Calculations on SnPtZr (F-43m) with GGA-PBE (remark: without LO-TO splitting) yield a highest phonon wavenumber at q = 0 (without LO–TO splitting) of 183 cm-1.
Calculations on BaTiO3 (Amm2) with MACE-MPA-0 (machine-learned potential) yield an atomic volume of 13.5 Å³/atom. In experiments on it, the volume is 12.87 Å³/atom (diffraction).
With MACE-MPA-0 (machine-learned potential), we obtain for Al3InO6 (Cm) a Hill shear modulus of 56.93 GPa, a VRH Young's modulus of 152.5 GPa, a Poisson's ratio from the Hill-averaged bulk and shear moduli of 0.339, a vL (polycrystal) of 7.195 km s⁻¹, a transverse sound velocity vt of the polycrystalline aggregate of 3.550 km s⁻¹ and an elastic Debye temperature θD of 538.1 K.
Calculations on LuY2N3 (Immm) with MACE-MPA-0 (machine-learned potential) yield a formation energy from the elements of -1.79 eV per atom.